DFT results

At the HSEsol level, Cu2NiSn (Fm-3m, no. 225) shows a formation energy of -0.02 eV atom⁻¹. As measured, Cu2NiSn (alloy, Fm-3m) has a formation enthalpy of -56.39 kJ/mol (298 K, tin solution drop calorimetry). According to r²SCAN+U, strontium hexaferrite (SrFe12O19) has a formation energy of -1.80 eV atom⁻¹. At the optB88-vdW level, K2Si4O9 (P63/m) shows a formation energy of -2.82 eV atom⁻¹. When K2Si4O9 (triclinic, P-1) is measured, the formation enthalpy is -4315.8 kJ/mol (298 K). At the r²SCAN+rVV10 level, B20 cobalt monosilicide shows a formation energy of -0.50 eV atom⁻¹. As measured, CoSi (P213) has a formation enthalpy of -24 kcal/mol (FeSi type). At the BEEF-vdW level, beta-selenium(IV) chloride shows a formation energy of -0.47 eV atom⁻¹. In the lab, it shows a formation enthalpy of -191 kJ/mol (monoclinic). According to r²SCAN+rVV10, Cs2Sb (Pnma, no. 62) has a formation energy of -0.62 eV atom⁻¹. According to optB88-vdW, tolbachite (cupric chloride) has a formation energy of -0.72 eV atom⁻¹. As measured, it has a formation enthalpy of -52.3 kcal/mol (298 K). At the r²SCAN, corrected for spin-orbit coupling level, tetragonal scheelite bismuth orthovanadate shows a formation energy of -2.02 eV atom⁻¹. According to vdW-DF2, CaC2-type potassium dioxide has a formation energy of -1.12 eV atom⁻¹. Experiment gives KO2 (I4/mmm) a formation enthalpy of -284.5 kJ/mol (tetragonal, 298 K). According to RPBE, CeIr2 (Fd-3m, no. 227) has a formation energy of -0.78 eV atom⁻¹. According to PBEsol, CaC2-type LuC2 (I4/mmm) has a formation energy of -0.16 eV atom⁻¹. As measured, LuC2 (I4/mmm) has a formation enthalpy of -0.404 eV/atom (298 K). At the PBEsol level, zinc-blende mercuric telluride shows a formation energy of -0.14 eV atom⁻¹. Experimentally, it has a formation enthalpy of -33.9 kJ/mol (298 K). At the optB88-vdW level, CeMoO4Cl (Pc) shows a formation energy of -2.73 eV atom⁻¹. At the revPBE level, C15 ZrCo2 (Fd-3m) shows a formation energy of -0.31 eV atom⁻¹. Experiment gives it a formation enthalpy of -107 kJ/mol (298 K, direct synthesis calorimetry). According to B3LYP, rock-salt tantalum monocarbide (Fm-3m, no. 225) has a formation energy of -0.61 eV atom⁻¹. Experimentally, it has a formation enthalpy of -34 kcal/mol (298 K). According to r²SCAN+D4, L12 uranium trialuminide has a formation energy of -0.27 eV atom⁻¹. Experimentally, UAl3 (Pm-3m) has a formation enthalpy of -25.2 kcal/mol, or -0.273 eV/atom.